## rhombohedral LaNSbZn (space group R3m, #160), fixed LaZnAsN cell
r2SCAN results
density of states within about 0.2 eV of the Fermi level: 0.578 states/eV per atom
mean Fermi velocity: 3.653 10⁵ m/s
Drude plasma energy (mean over directions): 3.735 eV
Drude plasma energy (in the basal plane): 4.318 eV
Drude plasma energy (along c): 2.134 eV
resistivity times mean free path, ρλ (mean over directions): 18.55 10⁻¹⁶ Ω m²

## hexagonal ScTe (space group P6₃/mmc, #194), (0001) plane strained biaxially by -0.8%
PBEsol results
volume: 24 Å³/atom
measured: unstrained ScTe (P63/mmc): volume = 24.71 Å³/atom (293 K, diffraction)

## wurtzite InP (space group P6₃mc, #186), shear strain of +4.5% between the [112̄0] and [0001] directions
Vashishta (force field) results
energy relative to the unstrained cell: 4.403 meV/atom
shear stress: 1.120 GPa

## orthorhombic Au₂GaY₂ (space group Cmmm, #65)
LDA results
remark: doubtful: it includes the strain energy of another functional's geometry
energy of formation: -0.8 eV/atom

## monoclinic GaS₃Sc (space group P2₁/m, #11)
SCAN+rVV10 results
energy of formation: -1.5 eV/atom

## trigonal AlAsBiGa (space group P3m1, #156), fixed GaAlAsSb cell
PBEsol results
density of states within about 0.2 eV of the Fermi level: 0.118 states/eV per atom

## CdI2-type S₂Si
rev-vdW-DF2 results
mean lattice thermal conductivity at 300 K: 22.30 W/(m K)
lattice thermal conductivity across the c axis at 300 K: 32.11 W/(m K)
mean lattice thermal conductivity at 300 K with a single isotope of each element: 22.60 W/(m K)

## trigonal CaF₆VZn (space group P312, #149), (0001) plane strained biaxially by +2.4%
CAM-B3LYP results
remark: without LO-TO splitting
top optical phonon: 442 cm-1